Computed values

We ran r2SCAN+D3(BJ) on BiS2 (space group C2/m) and found that its volume is 24.0 Å³/atom. We ran PET-OMat-S (machine-learned potential) on Ce2NOCl (space group P3m1) (P3m1-type order, 50% pairs of dissimilar atoms) and found that its volume is 19.8 Å³/atom. We ran r2SCAN on MnGe (space group P6/mmm) (ferromagnetic order) and found that its volume is 15.2 Å³/atom. We ran r2SCAN on Sr2NiO3F (space group P4/nmm) and found that its volume is 13.3 Å³/atom. When CuScS2 (P3m1) is measured, the volume is 18.40 Å³/atom (diffraction). We ran PBEsol on CuScS2 (space group P-4m2) and found that its volume is 20.3 Å³/atom. We ran vdW-DF3-opt1 on Tl2WBr6 (space group Fm-3m) (-1% biaxial strain in the (111) plane) and found that its volume is 28.5 Å³/atom. When InGaB2N4 (space group I-42m) is calculated with HSE06, the volume is 9.1 Å³/atom. We ran SevenNet-l3i5 (machine-learned potential) on Ba2Mg6PbSi2 (space group Cm) and found that its volume is 28.2 Å³/atom. Experimentally, NaNbO3 (Pbcm) has a volume of 11.88 Å³/atom (diffraction). We ran LDA on NaNbO3 (space group P4mm) and found that its volume is 12.1 Å³/atom. We ran r2SCAN on HfNbCSb (space group P-3m1) and found that its volume is 16.6 Å³/atom. We ran HSE06 on Pt5Cu (space group P-62m) and found that its volume is 14.8 Å³/atom. We ran MACE-MPA-0 (machine-learned potential) on PbZn2O3 (space group Immm) (under an applied pressure of 2.5 GPa) and found that its volume is 12.9 Å³/atom.